| compound | space group | experimental value | theory | volume [Å³ per atom] |
|---|---|---|---|---|
| LiC | No. 187 | LiC (Immm): volume 11.99 Å³/atom (diffraction) | r2SCAN+D3(BJ) | 7.8 |